Simulation summary

HSE06@PBE predicts that Sr$_2$ZrPbO$_6$ (space group P4/m, No. 83) has a calculated smallest valence-to-conduction band gap at the same k-point of 3.182 eV. HSE06@PBE predicts that Ba3SrO4 (space group Pm-3m) (+3% uniaxial strain along [001]) has a calculated smallest valence-to-conduction band gap at the same k-point of 3.560 eV. DFT-HSE06 gives trigonal In4TeSeS2 (space group No. 156) a calculated smallest valence-to-conduction band gap at the same k-point of 0.963 eV. HSE06@PBE predicts that TaNbO$_5$ (space group P2/m, No. 10) (+1.2% biaxial strain in the (001) plane) has a calculated smallest valence-to-conduction band gap at the same k-point of 4.554 eV. PBE0 predicts that WMoSe3Te (space group P3m1) has a calculated smallest valence-to-conduction band gap at the same k-point of 1.852 eV. When In0.5Ga0.5N (alloy, wurtzite, P63mc) is measured, the band gap is 1.75 eV (film, 295 K, optical absorption). GLLB-SC gives InGaN$_2$ (space group P$\bar{4}$m2, No. 115) (-2% uniaxial strain along [100]) a calculated smallest valence-to-conduction band gap at the same k-point of 0.786 eV. DFT (LDA) gives In5Cl9 (space group R-3c) a calculated smallest valence-to-conduction band gap at the same k-point of 2.518 eV. Experiment gives KSbS2 (C2/c) a band gap of 1.67 eV (polycrystal, 300 K, database entry flagged as not calculated). GW (G0W0@PBEsol) predicts that KSbS2 (space group R-3m) has a calculated smallest valence-to-conduction band gap at the same k-point of 2.020 eV. PBE0@PBE predicts that cubic perovskite CsCdF3 (space group Pm-3m) (-2% uniaxial strain along [110]) has a calculated smallest valence-to-conduction band gap at the same k-point of 7.456 eV. When Nb2O5 (orthorhombic, Pbam) is measured, the band gap is 3.5 eV. DFT-r2SCAN gives R-Nb$_2$O$_5$ a calculated smallest valence-to-conduction band gap at the same k-point of 3.242 eV. HSE06@PBE gives Sn$_3$SiO$_8$ (space group Pmmm, No. 47) (on the lattice of Sn3GeO8) a calculated smallest valence-to-conduction band gap at the same k-point of 2.533 eV. In the lab, unstrained WSe2 (P63/mmc) shows a smallest direct gap of 1.62 eV (300 K, piezoreflectance). DFT (LDA) predicts that 2H-WSe2 (space group P63/mmc) (-1.5% biaxial strain in the (0001) plane) has a calculated smallest valence-to-conduction band gap at the same k-point of 1.715 eV. revPBE+D3(BJ) gives Mg$_4$As$_2$Se (space group P$\bar{6}$m2, No. 187) a calculated smallest valence-to-conduction band gap at the same k-point of 0.824 eV. DFT-HSE06 predicts that a two-dimensional crystal of SnHfS$_2$Se$_2$ has a calculated smallest valence-to-conduction band gap at the same k-point of 1.182 eV. DFT-PBE gives SnZrTi$_2$O$_8$ (space group P$\bar{4}$m2, No. 115) a calculated smallest valence-to-conduction band gap at the same k-point of 2.595 eV. GLLB-SC gives BaSrZr$_2$O$_6$ (space group Fm$\bar{3}$m, No. 225) (+1.6% biaxial strain in the (111) plane) a calculated smallest valence-to-conduction band gap at the same k-point of 6.068 eV. When BaZr0.5Sn0.5O3 (alloy, Pm-3m) is measured, the band gap is 4.2 eV (UV-vis diffuse reflectance at room temperature). DFT-HSE06 predicts that Ba$_2$ZrSnO$_6$ (space group P4/mmm, No. 123) has a calculated smallest valence-to-conduction band gap at the same k-point of 5.366 eV. PBE0@PBE predicts that InGaSSe (space group Pm) (+1.5% uniaxial strain along [100], other dimensions held) has a calculated smallest valence-to-conduction band gap at the same k-point of 1.971 eV. Experiment gives MgZn2O3 (alloy, P63mc) a band gap of 3.99 eV (film, optical transmission). PBE0@PBE gives MgZn2O3 (space group P3m1) (+2.25% biaxial strain in the (0001) plane, other dimensions held) a calculated smallest valence-to-conduction band gap at the same k-point of 3.512 eV. GW (G0W0@PBE) predicts that Li$_2$ClF (space group P4/mmm, No. 123) (+3% uniaxial strain along [100]) has a calculated smallest valence-to-conduction band gap at the same k-point of 9.623 eV. DFT-PBE gives K$_2$BiSbTe$_4$ (space group C2/m, No. 12) a calculated smallest valence-to-conduction band gap at the same k-point of 1.351 eV. DFT-PBEsol predicts that Ca3NAs (space group Pnma) has a calculated smallest valence-to-conduction band gap at the same k-point of 0.801 eV. HSEsol gives In$_3$GaTe$_2$Se$_2$ (space group F222, No. 22) a calculated smallest valence-to-conduction band gap at the same k-point of 0.403 eV. DFT-PBEsol predicts that CHf2O6 (space group C2) has a calculated smallest valence-to-conduction band gap at the same k-point of 4.219 eV. DFT-PBEsol predicts that TiSiO$_4$ (space group Cmmm, No. 65) (on the lattice of SnSiO4) has a calculated smallest valence-to-conduction band gap at the same k-point of 0.951 eV. DFT-HSE06 predicts that PbSb2O6-type CaSb$_2$O$_6$ (space group P$\bar{3}$1m, No. 162) has a calculated smallest valence-to-conduction band gap at the same k-point of 4.878 eV. HSE06@PBE gives GaAl$_6$PAs$_6$ (space group Cm, No. 8) a calculated smallest valence-to-conduction band gap at the same k-point of 2.336 eV. rev-vdW-DF2 predicts that GeTiO$_4$ (space group P321, No. 150) has a calculated smallest valence-to-conduction band gap at the same k-point of 3.829 eV. HSE06@PBE gives SrPbZr2O6 (space group P4/mmm) a calculated smallest valence-to-conduction band gap at the same k-point of 4.506 eV. rev-vdW-DF2 gives cubic BSb a calculated smallest valence-to-conduction band gap at the same k-point of 2.646 eV. SCAN predicts that a two-dimensional crystal of Bi$_2$SeTe$_2$ has a calculated smallest valence-to-conduction band gap at the same k-point of 1.345 eV. DFT-PBEsol predicts that cubic CsSnI$_3$ (space group Pm$\bar{3}$m, No. 221) has a calculated smallest valence-to-conduction band gap at the same k-point of 0.150 eV.